Calculated properties

trigonal K1.5Na0.5SeO4 by SevenNet-0+D3(BJ) (machine-learned potential) → G_H 18.57 GPa, polycrystalline Young's modulus (Hill) 47.13 GPa, c11 59.78 GPa, c12 24.45 GPa, c13 14.83 GPa, c33 79.19 GPa
Ga2AlP3 (Imm2, No. 44), using the Ga2AlAs3 cell parameters by DFT (PBE) → G_H 42.73 GPa, polycrystalline Young's modulus (Hill) 95.65 GPa
ordered In0.5Al0.5Sb (P3m1, No. 156) by DFT (PBEsol) → G_H 24.58 GPa, polycrystalline Young's modulus (Hill) 63.03 GPa, c11 85.57 GPa, c12 31.99 GPa, c13 26.85 GPa
Zn5HgS3Te3 (P3m1) by Stillinger-Weber (force field) → G_H 32.29 GPa, polycrystalline Young's modulus (Hill) 85.97 GPa, c11 148.5 GPa, c12 75.38 GPa, c13 53.49 GPa, c33 115.2 GPa
YIn2N3 (P-3m1, No. 164) by r2SCAN+rVV10 → G_H 100.3 GPa, polycrystalline Young's modulus (Hill) 254.0 GPa, c11 341.7 GPa, c12 113.5 GPa, c13 96.79 GPa
ordered CdSi0.5Ge0.5O3 (R-3, No. 148) by PET-OMat-S (machine-learned potential) → G_H 95.85 GPa, polycrystalline Young's modulus (Hill) 247.4 GPa
NaCdP (P6_3mc, No. 186) by DFT (PBE) → G_H 13.05 GPa, polycrystalline Young's modulus (Hill) 34.05 GPa, c11 90.81 GPa, c12 42.66 GPa, c13 4.87 GPa
Ba3Cu2As4 (C2/m, No. 12) by PET-OMat-S (machine-learned potential) → G_H 23.76 GPa, polycrystalline Young's modulus (Hill) 59.04 GPa, isotropic Poisson ratio (VRH) 0.243, polycrystalline P-wave velocity 3.555 km/s, v_t (polycrystal) 2.072 km/s, Θ_D (elastic) 225.4 K
CoNi2Cu (R3m, No. 160) by EAM (force field) → G_H 74.58 GPa, polycrystalline Young's modulus (Hill) 194.0 GPa, c11 289.1 GPa, c12 112.9 GPa, c13 87.34 GPa, c33 305.0 GPa
beryllium selenide (Fm-3m, No. 225) by PBEsol+D3 → G_H 77.85 GPa, polycrystalline Young's modulus (Hill) 184.2 GPa, energy relative to zinc blende 458.2 meV per atom, isotropic Poisson ratio (VRH) 0.183, polycrystalline P-wave velocity 6.250 km/s, v_t (polycrystal) 3.892 km/s
AsPSeTe2 (R3m, No. 160) by PBE+D3(BJ) → G_H 30.69 GPa, polycrystalline Young's modulus (Hill) 75.13 GPa, c11 116.2 GPa, c12 23.61 GPa, c13 26.19 GPa
VHfSi2 (Pmmm, No. 47) by PET-MAD-S 1.6 (machine-learned potential) → G_H 59.12 GPa, polycrystalline Young's modulus (Hill) 155.1 GPa, isotropic Poisson ratio (VRH) 0.311, polycrystalline P-wave velocity 5.251 km/s, v_t (polycrystal) 2.748 km/s, Θ_D (elastic) 369.9 K
Na4ZnPAs (R3m, No. 160) by MACE-MPA-0 (machine-learned potential) → G_H 13.08 GPa, polycrystalline Young's modulus (Hill) 34.03 GPa, c11 53.44 GPa, c12 18.27 GPa, c13 13.52 GPa, c33 58.85 GPa
LaAs3O9 (C222_1, No. 20) by SevenNet-l3i5 (machine-learned potential) → G_H 19.52 GPa, polycrystalline Young's modulus (Hill) 51.82 GPa, isotropic Poisson ratio (VRH) 0.327, polycrystalline P-wave velocity 4.365 km/s, v_t (polycrystal) 2.212 km/s, Θ_D (elastic) 291.4 K
ordered Hf0.75Zr0.25O2 (P1, No. 1) by MACE-MPA-0 (machine-learned potential) → G_H 100.3 GPa, polycrystalline Young's modulus (Hill) 258.1 GPa, isotropic Poisson ratio (VRH) 0.287, polycrystalline P-wave velocity 6.054 km/s, v_t (polycrystal) 3.308 km/s, Θ_D (elastic) 488.1 K
CrTiCAs (R3m, No. 160) by SevenNet-l3i5 (machine-learned potential) → G_H 63.23 GPa, polycrystalline Young's modulus (Hill) 169.3 GPa, max. Γ phonon freq. (computed cell) 709.2 cm⁻¹, isotropic Poisson ratio (VRH) 0.339, polycrystalline P-wave velocity 6.402 km/s, v_t (polycrystal) 3.159 km/s
TaSi4C5 (R3m, No. 160) by SevenNet-0 (machine-learned potential) → G_H 97.13 GPa, polycrystalline Young's modulus (Hill) 251.2 GPa, c11 349.4 GPa, c12 127.6 GPa, c13 119.5 GPa, c33 392.0 GPa
wurtzite GaAs (P63mc) by DFT-LDA → G_H 45.30 GPa, polycrystalline Young's modulus (Hill) 112.9 GPa, c11 141.0 GPa, c12 48.25 GPa, c13 31.22 GPa [experimental value: GaAs (F-43m): Young's modulus 116 GPa; GaAs (phase not stated): shear modulus 46.6 GPa (isotropic average)]
yttrium phosphide (Fm-3m, No. 225), using the YAs cell parameters by MACE-MPA-0 (machine-learned potential) → G_H 49.93 GPa, polycrystalline Young's modulus (Hill) 115.9 GPa, c11 132.7 GPa, c12 18.94 GPa, c44 45.75 GPa
Fe3Co2Pd2 (R3m, No. 160) by EAM (force field) → G_H 49.74 GPa, polycrystalline Young's modulus (Hill) 135.2 GPa, c11 255.7 GPa, c12 125.6 GPa, c13 102.1 GPa, c33 273.0 GPa
w-BN (P63mc) by r2SCAN meta-GGA → G_H 403.9 GPa, polycrystalline Young's modulus (Hill) 901.3 GPa, c11 974.8 GPa, c12 134.2 GPa, c13 59.40 GPa [experimental value: BN (cubic, F-43m): shear modulus 405 GPa (polycrystal, 298 K); BN (hexagonal, P63/mmc): Young's modulus 84 GPa (ceramic, hot-pressed, parallel direction)]
Ta2MoS8 (Cmmm, No. 65) by PET-OMAD-S (machine-learned potential) → G_H 29.90 GPa, polycrystalline Young's modulus (Hill) 81.09 GPa
cubic sodium sulfide by DFT (PBE) → G_H 18.05 GPa, polycrystalline Young's modulus (Hill) 44.62 GPa, c11 53.71 GPa, c12 15.37 GPa, c44 17.34 GPa [experimental value: C11 81.4 GPa (antifluorite), C12 33.4 GPa (antifluorite), C44 21.3 GPa (antifluorite)]
InBiNi2O6 (R3) by CHGNet 0.3.0 (machine-learned potential) → G_H 36.44 GPa, polycrystalline Young's modulus (Hill) 96.44 GPa, c11 161.1 GPa, c12 90.20 GPa, c13 66.00 GPa, c33 96.22 GPa
Hf2ZrCN2 (I4mm) by MACE-MPA-0 (machine-learned potential) → G_H 168.6 GPa, polycrystalline Young's modulus (Hill) 420.2 GPa, c11 503.9 GPa, c12 191.2 GPa, c13 144.0 GPa, c33 518.2 GPa
Ca3ZrTi2O9 (P4/mmm, No. 123) by rigid-ion Morse (force field) → G_H 103.8 GPa, polycrystalline Young's modulus (Hill) 261.0 GPa, c11 349.6 GPa, c12 89.14 GPa, c13 97.08 GPa, c33 348.6 GPa
Hg2SSe (Cm) by DFT (PBEsol) (remark: doubtful) → G_H 14.31 GPa, polycrystalline Young's modulus (Hill) 39.47 GPa, isotropic Poisson ratio (VRH) 0.379, polycrystalline P-wave velocity 3.069 km/s, v_t (polycrystal) 1.354 km/s, Θ_D (elastic) 151.2 K
copper(I) chloride (F-43m, No. 216), using the CuBr cell parameters by GFN1-xTB (tight binding) → G_H 16.76 GPa, polycrystalline Young's modulus (Hill) 42.03 GPa, c11 43.28 GPa, c12 21.06 GPa, c44 22.08 GPa [experimental value: unstrained CuCl (F-43m): shear modulus 8.9 GPa, Young's modulus 24.8 GPa; unstrained CuCl (sphalerite, F-43m): C11 47 GPa (300 K), C12 36.3 GPa, C44 14.5 GPa (300 K)]
hafnium oxide (P4_2/nmc, No. 137) by PET-OMat-S (machine-learned potential) → G_H 55.30 GPa, polycrystalline Young's modulus (Hill) 150.3 GPa, c11 366.8 GPa, c12 224.5 GPa, c13 54.74 GPa, c33 270.0 GPa [experimental value: HfO2 (P21/c): shear modulus 109.2 GPa (powder, sonic resonance at room temperature); HfO2 (monoclinic, P21/c): Young's modulus 246 GPa (ceramic, 298 K)]
NiAgSn2Al2 (P-6m2, No. 187) by PET-OMat-S (machine-learned potential) → G_H 9.43 GPa, polycrystalline Young's modulus (Hill) 26.99 GPa, c11 98.97 GPa, c12 86.45 GPa, c13 41.32 GPa, c33 74.61 GPa
ordered InAs0.75Sb0.25 (Amm2, No. 38) by DFT (PBEsol) (remark: doubtful) → G_H 23.88 GPa, polycrystalline Young's modulus (Hill) 62.05 GPa, isotropic Poisson ratio (VRH) 0.299, empirically estimated Vickers hardness 3.607 GPa, polycrystalline P-wave velocity 3.853 km/s, v_t (polycrystal) 2.064 km/s
BaSnHf2O6 (P4/mmm, No. 123) by MACE-MPA-0 (machine-learned potential) → G_H 77.31 GPa, polycrystalline Young's modulus (Hill) 201.0 GPa, c11 305.7 GPa, c12 99.69 GPa, c13 95.30 GPa, c33 314.6 GPa